Computed values

| Formula | Space group | Case | Theory | Remark | Result | lab value |
|---|---|---|---|---|---|---|
| TaRu4Al3 | Pmmm, no. 47 | - | PBEsol | - | elastic Debye temperature 471.7 K | - |
| Sr4Bi2O | I4mm, no. 107 | - | SevenNet-l3i5 (machine-learned potential) | - | volume 33 Å³ per atom | - |
| Pd5Sn | R32, no. 155 | lattice parameters set to Au5Sn values | r2SCAN | - | lowest optical phonon at the zone centre (negative if imaginary) 23.60 cm⁻¹ | - |
| Mg2Cd2HgTe5 | R3m, no. 160 | under an applied pressure of 1.5 GPa | PBEsol | without LO-TO splitting | highest zone-center phonon 280 cm⁻¹ | - |
| MgIr2ZnGa2 | P-3m1 | - | HSE06 | - | density of states within about 0.2 eV of the Fermi level 0.296 states/eV per atom; shear modulus (Hill average) 40.50 GPa; Young's modulus (Hill average) 111.8 GPa; elastic constant C11 267.4 GPa; elastic constant C12 129.7 GPa; elastic constant C13 95.72 GPa | - |
| Mg3ZnS2Se2 | R3m, no. 160 | - | r2SCAN | - | formation energy -1.4 eV per atom | - |
| Nb3W5 | Pmm2, no. 25 | - | N12 | - | density of states within about 0.2 eV of the Fermi level 0.817 states/eV per atom | - |
| CuGaC4N4 | P-43m, no. 215 | - | r2SCAN | - | formation energy 0.3 eV per atom | - |
| BeCdZnTe2Se | C2, no. 5 | - | PBEsol | - | hole mass (harmonic mean over directions) 0.232 m_e; shear modulus (Hill average) 23.92 GPa; Young's modulus (Hill average) 62.50 GPa; Poisson's ratio (Hill average) 0.306; longitudinal speed of sound in a polycrystal 3.913 km/s | - |
| Ga2NSb | Pmc21, no. 26 | under an applied pressure of 2 GPa | PBEsol | - | computed band gap 0.0 eV | - |
| Mg3CdS4 | P-4m2, no. 115 | - | HSE06 | - | lowest optical phonon at the zone centre (negative if imaginary) 64.76 cm⁻¹ | - |
| ZrSe2 | R-3m, no. 166 | - | rev-vdW-DF2 | - | volume 26 Å³ per atom | - |
| Sc4HfCu | P4/mmm | on the lattice of Sc4HfAg | WC | - | density of states within about 0.2 eV of the Fermi level 1.306 states/eV per atom | - |
| Al3InSi2S2 | C2, no. 5 | - | mBEEF | - | energy of mixing from Al2SiS and In2SiS in the I-42d structure -1.980 meV/atom | - |
| YZnGa | P63mc, no. 186 | under an applied pressure of 4 GPa | r2SCAN | without LO-TO splitting | highest zone-center phonon 231 cm⁻¹ | - |
| delafossite PtCoO2 | - | - | optB88-vdW | - | volume 11 Å³ per atom | - |
| CdGa2GeAs4 | I-42m | on the lattice of CdGa2SnAs4 | r2SCAN | without LO-TO splitting | highest zone-center phonon 244 cm⁻¹ | - |
| Sr2TaNO3 | Cmcm | - | WC | doubtful: it includes the strain energy of another functional's geometry | formation energy -2.8 eV per atom | - |
| Sc2RuCo3 | R-3m, no. 166 | - | WC | - | density of states within about 0.2 eV of the Fermi level 1.159 states/eV per atom; spin polarisation near the Fermi level -30.06 %; largest spin moment on one atom 0.810 μB | - |
| Al2SSe2 | C2/m, no. 12 | - | PET-MAD-S 1.6 (machine-learned potential) | - | volume 20 Å³ per atom | - |
| PbCd2SeTe2 | P3m1, no. 156 | - | vdW-DF2 | - | density of states within about 0.2 eV of the Fermi level 0.238 states/eV per atom | - |
| AgAu2Cu5 | Cmmm, no. 65 | - | LDA | doubtful: it includes the strain energy of another functional's geometry | energy of mixing from Au3Cu5 and Ag3Cu5 in the Cmmm structure -17.16 meV/atom | - |
| pyrite-type SiN2 | - | (001) biaxial strain, ε = +1.2% | r2SCAN | - | static dielectric constant 11 | - |
| SrMg4Sc | F-43m | +0.8% uniaxial strain along [110] | PET-OMat-S (machine-learned potential) | - | lowest optical phonon at the zone centre (negative if imaginary) 100.5 cm⁻¹ | - |
| Ge3Si7 | R3m, no. 160 | - | HSE06 | without LO-TO splitting | highest zone-center phonon 509 cm⁻¹ | Ge3Si7 (alloy, Fd-3m): highest zone-centre phonon = 499 cm⁻¹ (film, Raman) |
| BaGeF4 | Amm2, no. 38 | - | LDA+SOC | - | hole mass (harmonic mean over directions) 2.550 m_e | - |
| CoIr5 | P4/mmm | - | PBEsol+DMFT | - | computed band gap 0.0 eV | - |
| AgPdAl2 | Fm-3m, no. 225 | - | LDA | doubtful | mean Fermi velocity 12.88 10⁵ m/s | - |
| Zr4NiPd | P4/mmm, no. 123 | - | PBEsol | - | lowest optical phonon at the zone centre (negative if imaginary) 71.70 cm⁻¹ | - |
| Sr2Bi2O7 | Imma, no. 74 | - | PBEsol | - | shear modulus (Hill average) 60.80 GPa; Young's modulus (Hill average) 154.6 GPa; Poisson's ratio (Hill average) 0.271; longitudinal speed of sound in a polycrystal 5.236 km/s; transverse speed of sound in a polycrystal 2.934 km/s | - |
| RbAsF4 | C2, no. 5 | - | PBEsol | - | mean electronic relative permittivity 2.205; long-wavelength refractive index (mean over directions) 1.485 | - |
| Cu2Al | Fm-3m, no. 225 | - | HSE06 | - | density of states within about 0.2 eV of the Fermi level 0.332 states/eV per atom; mean Fermi velocity 12.94 10⁵ m/s | - |